{"formula": "tetragonal CaHf2O6Sr", "sg": "P4/mmm", "case": "pressurized to 3 GPa", "xc": "PBE", "volume per atom [Å3/atom]": 14}
{"formula": "tetragonal HfO4Sn", "sg": "P-4m2", "xc": "r2SCAN", "volume per atom [Å3/atom]": 11}
{"formula": "monoclinic ordered Sn0.5Ge0.5S", "sg": "Cm", "xc": "LDA", "volume per atom [Å3/atom]": 21}
{"formula": "tetragonal F2LuN2Ta", "sg": "P-4m2", "xc": "PBE", "volume per atom [Å3/atom]": 12}
{"formula": "312 MAX phase C2GeTi3", "case": "(0001) plane strained biaxially by -1.2%", "xc": "PBE", "volume per atom [Å3/atom]": 12}
{"formula": "monoclinic AlInN8Y6", "sg": "C2/m", "case": "-0.75% uniaxial deformation along [100]", "xc": "r2SCAN", "volume per atom [Å3/atom]": 14}
{"formula": "hexagonal ClH2In", "sg": "P6/mmm", "xc": "PBEsol", "volume per atom [Å3/atom]": 15}
{"formula": "orthorhombic CuNbO7Se2", "sg": "Cmcm", "xc": "r2SCAN+D3(BJ)", "volume per atom [Å3/atom]": 13}
{"formula": "orthorhombic Hf2NbO8Ti", "sg": "Pmmm", "case": "(100) plane strained biaxially by -2.4%", "xc": "SevenNet-0 (machine-learned potential)", "volume per atom [Å3/atom]": 12}
{"formula": "tetragonal Se5TaV", "sg": "I4mm", "xc": "PBE", "volume per atom [Å3/atom]": 38}
{"formula": "monoclinic MoPt4Si6Zr", "sg": "Pm", "xc": "PET-OMat-S (machine-learned potential)", "volume per atom [Å3/atom]": 16}
{"formula": "high tridymite (O2Si)", "case": "pressurized to 6 GPa", "xc": "Vashishta (force field)", "volume per atom [Å3/atom]": 15, "expt.": "O2Si (P63/mmc) at ambient pressure: volume 15.23 Å³/atom (diffraction)"}